{"compound": "rock-salt BaSe", "method": "PET-OMat-S+D3(BJ) (machine-learned potential)", "average volume per atom [A^3/atom]": 36.1, "expt.": "volume 35.94 Å³/atom (diffraction)"}
{"compound": "RuNiCo₃", "space_group": "I4mm, #107", "method": "PBEsol", "magnetic moment [μB/atom]": 1.28}
{"compound": "TiTaNb2N4", "space_group": "P4/mmm", "method": "PBE", "average volume per atom [A^3/atom]": 10.6}
{"compound": "Ga₃PAsSb", "space_group": "P3m1, #156", "system": "+1.5% biaxial strain in the (0001) plane, other dimensions held", "method": "PET-OMat-S (machine-learned potential)", "strain energy per atom [meV/atom]": 4.778, "mean biaxial stress (tension positive) [GPa]": 1.948}
{"compound": "Ti₂IrCu", "space_group": "P4/mmm, #123", "method": "PET-OMat-S (machine-learned potential)", "remark": "without LO-TO splitting", "highest Γ-point phonon frequency [cm-1]": 306}
{"compound": "wurtzite Si₀.₅Ge₀.₅", "system": "+2.4% uniaxial strain along [11-20], other dimensions held", "method": "BLYP", "remark": "without LO-TO splitting", "highest Γ-point phonon frequency [cm-1]": 375, "expt.": "Si0.5Ge0.5 (diamond-type random alloy, Fd-3m): highest zone-centre phonon 490 cm⁻¹ (film, 300 K, Raman scattering)"}
{"compound": "ordered Ga₀.₅Al₁.₅O₃", "space_group": "R3̄, #148", "system": "+2% uniaxial strain along [11-20]", "method": "PET-OMAD-S (machine-learned potential)", "average volume per atom [A^3/atom]": 8.9}
{"compound": "ordered CdTe₀.₅Se₀.₅", "space_group": "P4̄m2, #115", "system": "-2.4% biaxial strain in the (110) plane", "method": "HSE06@PBE", "computed Eg (direct) [eV]": 1.114}
{"compound": "ilmenite-type ZnTiO3", "space_group": "R-3", "method": "HSEsol", "computed Eg (direct) [eV]": 4.644, "expt.": "band gap 3.06 eV"}
{"compound": "Nb₅MoN₆", "space_group": "P6̄m2, #187", "system": "-3% biaxial strain in the (0001) plane", "method": "LDA", "(0001) out-of-plane strain [%]": 1.948}
{"compound": "Mg2ZnCl6", "space_group": "C2/m", "system": "-2% biaxial strain in the (001) plane", "method": "PBE+D3(BJ)", "lowest q = 0 optical phonon frequency ν_opt (minus sign if imaginary) [cm-1]": 88.90, "average high-frequency dielectric constant": 3.133, "direction-averaged n(0)": 1.770}
{"compound": "ordered Hf₀.₅Zr₀.₅C", "space_group": "R3̄m, #166", "system": "at 10 GPa", "method": "PBE", "relative volume change [%]": -3.922}
{"compound": "Ni4B3", "space_group": "C2/c", "system": "+2% biaxial strain in the (100) plane", "method": "PBE", "average volume per atom [A^3/atom]": 8.8, "expt.": "unstrained Ni4B3 (C2/c): volume 8.52 Å³/atom (diffraction)"}
{"compound": "Y₂CH₂", "space_group": "I4̄m2, #119", "method": "HSE06", "computed Eg (direct) [eV]": 2.003}
{"compound": "Ca₃CdF₈", "space_group": "Cmmm, #65", "system": "-1% uniaxial strain along [001]", "method": "PBE", "unit-cell parameter a [Å]": 7.842, "b [Å]": 11.04, "length of lattice vector c [Å]": 3.855, "crystal density [g/cc]": 3.828, "⟨dNN⟩ [Å]": 2.374, "shortest bond length from Ca to its first coordination sphere [Å]": 2.373}
{"compound": "MnFeNi6", "space_group": "P4/mmm", "method": "PBEsol", "magnetic moment [μB/atom]": 1.20}